First-principles data

InS, neutral In vacancy (VIn) in a sheet, cell size N<sub>atoms</sub> = 36
functional: HSE
electron affinity: 6.2 eV

SnGe3S2Se6, sheet
functional: HSE
remark: doubtful
electron affinity: 5.4 eV

CuInS<sub>2</sub> (#156), (11-20) slab, t<sub>film</sub> = 5.9 Å
functional: GGA-PBE
electron affinity: 4.6 eV
experiment: CuInS2 (chalcopyrite, I-42d): electron affinity = 4.04 eV

wurtzite GaN (P63mc), (10-10) surface, 8.3 Å film
functional: GGA-PBEsol
electron affinity: 4.1 eV
experiment: electron affinity = 4.06 eV ((10-10) face, scanning tunnelling spectroscopy in vacuum)

InN<sub>4</sub>ScY<sub>2</sub> (#166), (11-20) slab, t<sub>film</sub> = 6.7 Å
functional: GGA-PBE
electron affinity: 2.5 eV

rock-salt PbTe (#225), (110) slab, t<sub>film</sub> = 9.1 Å
functional: GGA-PBEsol
electron affinity: 3.9 eV
experiment: PbTe (cubic, Fm-3m): electron affinity = 4.6 eV (298 K)

ordered InP<sub>0.5</sub>Sb<sub>0.5</sub>, thin (11-20)-oriented layer, ~9 Å thick ({110} of the parent cubic lattice)
functional: rVV10
electron affinity: 4.1 eV

Mo<sub>4</sub>SSe<sub>3</sub>Te<sub>4</sub>, ultrathin sheet
functional: HSE
remark: doubtful
electron affinity: 4.1 eV

PtSe<sub>2</sub>, ultrathin sheet
functional: GGA-PBEsol
electron affinity: 4.3 eV

GeSeSn<sub>2</sub>Te<sub>2</sub> (#156), (11-20) slab, t<sub>film</sub> = 6.5 Å
functional: HSE
electron affinity: 4.0 eV

ordered AlP<sub>0.6</sub>As<sub>0.4</sub> (#44), (100) slab, t<sub>film</sub> = 5.9 Å
functional: GGA-PBEsol
electron affinity: 5.2 eV

Al<sub>2</sub>InSb<sub>3</sub> (#156), (11-20) slab, t<sub>film</sub> = 4.5 Å
functional: GGA-PBE
electron affinity: 3.7 eV

CdSnO3 (Pnma), (001) surface, 11.1 Å film
functional: r2SCAN+D3(BJ)
electron affinity: 5.8 eV

BN (#216), (110) slab, t<sub>film</sub> = 7.7 Å
functional: GGA-PBEsol
electron affinity: 4.3 eV
experiment: BN (cubic, F-43m): electron affinity = -0.3 eV

WS2, neutral W vacancy in a sheet, 36-atom cell
functional: GGA-PBE
electron affinity: 5.4 eV

baddeleyite-type O<sub>2</sub>Ti, (010) slab, t<sub>film</sub> = 9.7 Å
functional: GGA-PBEsol
electron affinity: 2.2 eV
experiment: O2Ti (rutile, P42/mnm): electron affinity = 3.9 eV (approximate)

ordered CsCl<sub>0.2</sub>Br<sub>0.8</sub> (#87), (100) slab, t<sub>film</sub> = 16.9 Å
functional: GGA-PBE
electron affinity: 0.8 eV

β-NaFeO2-type GeN<sub>2</sub>Zn, (010) slab, t<sub>film</sub> = 16.2 Å
functional: HSE06@PBE
electron affinity: 4.1 eV

CSSiZn, thin (11-20)-oriented layer, film thickness ~8 Å, plane indexed on the ordered lattice
functional: HSE06@PBE
electron affinity: 3.7 eV

β-Ga<sub>2</sub>O<sub>3</sub> (#12), (100) slab, t<sub>film</sub> = 6.1 Å
functional: GGA-PBEsol
electron affinity: 5.1 eV
experiment: electron affinity = 4 eV (single crystal, (100) face, photoemission spectroscopy)

In<sub>3</sub>SSe<sub>2</sub> (#8), ultrathin sheet, layer count 2
functional: optB88-vdW
remark: doubtful
electron affinity: 4.6 eV

GaSb, thin (110)-oriented layer, slab thickness of about 11 Å
functional: PBE0@PBE
electron affinity: 3.5 eV

BiLiSeTe (#31), (100) slab, t<sub>film</sub> = 4.4 Å
functional: HSE06@PBE
electron affinity: 3.4 eV

Ge<sub>5</sub>Si (#119), (100) slab, d<sub>slab</sub> = 8.1 Å, hydrogen termination
functional: LDA
electron affinity: 3.7 eV

Bi<sub>2</sub>SeTe<sub>2</sub> (#160), ultrathin sheet, layer count 2
functional: r²SCAN
remark: doubtful
electron affinity: 4.2 eV

low quartz (O<sub>2</sub>Si), (0001) slab, t<sub>film</sub> = 9.1 Å
functional: GGA-PBEsol
electron affinity: 4.7 eV
experiment: O2Si (amorphous): electron affinity = 0.9 eV (300 K, approximate)

ordered Ga<sub>0.8</sub>Al<sub>0.2</sub>As (#8), (010) slab, t<sub>film</sub> = 6.0 Å
functional: r²SCAN
electron affinity: 4.9 eV

GaAl4Sb5 (Imm2), (100) surface, 6.5 Å film
functional: r²SCAN
electron affinity: 4.9 eV

BCLi (#194), (11-20) slab, t<sub>film</sub> = 4.1 Å
functional: PBE0@PBE
electron affinity: 2.8 eV

ordered Cd<sub>0.5</sub>Zn<sub>0.5</sub>Cl<sub>2</sub> (#12), ultrathin sheet, layer count 2
functional: PBEsol+D3(BJ)
electron affinity: 3.5 eV

Cs2TiCl3Br3 (R3m), (11-20) surface, 11.1 Å film
functional: GGA-PBEsol
electron affinity: 4.8 eV

rock-salt ClNa (#225), (110) slab, t<sub>film</sub> = 14.1 Å
functional: PBE+rVV10L
electron affinity: 2.1 eV
experiment: ClNa (Fm-3m): electron affinity = 0.5 eV (single crystal, from Ag vacuum threshold minus Ag contact barrier, internal photoemission threshold)